BaCN2 [R-3c]
functional: r²SCAN
bulk modulus: 40 GPa
measured: BaCN2 (tetragonal, I4/mcm): bulk modulus 69 GPa (powder, 300 K, high-pressure synchrotron X-ray diffraction in diamond anvil cell)